Calculated properties

With HSE06@PBE, we obtain for Ga2AlBN4 (Cm) a calculated E_g (direct) of 3.936 eV.
With SevenNet-l3i5 (machine-learned potential), we obtain for NbAs (I41md) a K_0 of 178 GPa. As measured, NbAs (I41md) has a bulk modulus of 180 GPa (tetragonal, high-pressure XRD).